Calculated properties

DFT-LDA gives CoPt2NiSi4 (cobalt platinum nickel silicide) (space group Pm) (on the lattice of CoPt2NiGe4) an average DOS within approximately ±0.2 eV of the Fermi level of 0.369 states/eV per atom.
DFT (PBE) gives cubic calcium fluoride an average volume per atom of 14 Å³/atom. Experiment gives it a volume of 13.58 Å³/atom (diffraction).